First-principles data

## InAu4Y (Cmmm, #65)
r2SCAN meta-GGA results
V/N: 20 Å3/atom

## Zn2SSe (I-42d)
r2SCAN meta-GGA results
V/N: 21 Å3/atom

## TiGe3O8 (C222, #21)
PET-MAD-S 1.6 (machine-learned potential) results
V/N: 11 Å3/atom

## Zr2ScN3 (C2/m, #12)
PET-OMat-S (machine-learned potential) results
V/N: 12 Å3/atom

## Tl2CuAgS4 (I-42m, #121), +2.4% biaxial strain in the (001) plane
GGA-PBEsol results
V/N: 23 Å3/atom

## TeO2 (tellurium(IV) oxide) (C2, #5), +1.5% biaxial strain in the (100) plane
r2SCAN+SOC results
V/N: 16 Å3/atom
experiment: unstrained TeO2 (P41212): volume = 14.70 Å³/atom (diffraction)

## K3RbAg2Sb2 (Pm)
GGA-PBEsol results
V/N: 34 Å3/atom

## Mo4ZrHf (F-43m, #216)
PET-OMat-S (machine-learned potential) results
V/N: 18 Å3/atom

## CuAlSe2 (copper aluminum selenide) (P42/m, #84), +2.25% biaxial strain in the (001) plane
SOGGA results
V/N: 25 Å3/atom
experiment: unstrained CuAlSe2 (I-42d): volume = 21.54 Å³/atom (diffraction)

## Na6S2Se (I4/mmm, #139)
r2SCAN meta-GGA results
V/N: 24 Å3/atom

## CaZnO2 (P4/mmm)
PET-OMAD-S (machine-learned potential) results
V/N: 12 Å3/atom

## RuRh2Al4 (Cmmm)
rev-vdW-DF2 results
V/N: 15 Å3/atom

## SrRhAl4Si2 (P4/mmm)
DFT-LDA results
V/N: 18 Å3/atom

## shcherbinaite (vanadia)
r2SCAN+rVV10 results
V/N: 12 Å3/atom
experiment: volume = 12.80 Å³/atom (292 K, diffraction)

## Pt3Hf3Ge2C (I-4m2, #119)
DFT-LDA results
V/N: 18 Å3/atom

## Zn3Se2Te (Imm2, #44), -3% biaxial strain in the (001) plane
Stillinger-Weber (force field) results
V/N: 24 Å3/atom

## RbTaF6 (rubidium hexafluorotantalate(V)) (Fm-3m, #225), -1% uniaxial strain along [001]
WC results
V/N: 25 Å3/atom

## L21 AlFeCo2, -2.4% uniaxial strain along [001]
DFT-LDA results
V/N: 11 Å3/atom

## TiAl3Co4 (Im-3m)
EAM (force field) results
V/N: 13 Å3/atom

## SnInNb6 (Pm-3, #200), +1% uniaxial strain along [001]
PET-MAD-S 1.6 (machine-learned potential) results
V/N: 19 Å3/atom

## ZnCu4Mg (F-43m, #216)
HSE06 hybrid DFT results
V/N: 14 Å3/atom

## CdHgZn2Te4 (R3m)
HSE06 hybrid DFT results
V/N: 32 Å3/atom

## Hf2MgB6 (P6/mmm, #191)
HSE06 hybrid DFT results
V/N: 10 Å3/atom

## wurtzite-kesterite CZSiS, -0.75% biaxial strain in the (001) plane
r2SCAN+D4 results
V/N: 18 Å3/atom
experiment: unstrained Cu2ZnSiS4 (Pmn21): volume = 18.26 Å³/atom (296 K, diffraction)